Simulation summary

## orthorhombic W₂MoO₉ [No. 65], +2% uniaxial strain along [100]
GGA-PBE results
distance from molybdenum to the furthest atom in its first coordination sphere: 1.916 Å
average Poisson strain: -0.269 %

## rock-salt ZnTe [Fm-3m]
WC results
DOS near E_F (about ±0.2 eV): 0.519 states/eV per atom
average v_F: 6.278 10⁵ m/s

## tetragonal Sc₃Ti₂N₃O₄ [No. 119]
LDA results
electron effective mass m*: 0.52 mₑ

## rhombohedral LaYAl₂O₆ [No. 155]
GGA-PBE results
heat of formation: -3.26 eV/atom

## tetragonal CsPbBr₂Cl [No. 123], +2% biaxial strain in the (110) plane, other dimensions held
AM05 results
theoretical E_g^dir: 1.702 eV
experiment: unstrained CsPbBr2Cl (alloy, Pnma): band gap 2.59 eV

## trigonal Cu₂MgHfS₄ [No. 164]
MACE-MPA-0 (machine-learned potential) results
single-crystal elastic constant C11: 65.35 GPa
single-crystal elastic constant C12: 40.14 GPa
single-crystal elastic constant C13: 62.25 GPa
single-crystal elastic constant C33: 210.2 GPa
single-crystal elastic constant C44: -1.85 GPa

## orthorhombic MgScLuGe₂ [No. 65], on the lattice of MgCeLuGe2
GGA-PBE results
theoretical electronic band gap: 0.00 eV

## TlGaPAs [Pmm2], on the lattice of InGaPAs
GGA-PBEsol results
bulk modulus B: 72 GPa

## tetragonal ordered Hf₀.₂₅Zr₀.₇₅O₂ [No. 115], +0.8% uniaxial strain along [110]
GLLB-SC results
theoretical E_g^dir: 7.253 eV

## rhombohedral ordered YIn₀.₅Ga₀.₅O₃ [No. 146]
PBE0@PBE results
theoretical electronic band gap: 5.22 eV

## NiO [P4/nmm], on the lattice of GeO
HSE results
theoretical electronic band gap: 2.89 eV
experiment: unstrained NiO (rock-salt): band gap 4.0 eV (approximate)

## AuFeO2 [C2/m]
MACE-MPA-0 (machine-learned potential) results
remark: doubtful
atomic volume: 13.0 Å³/atom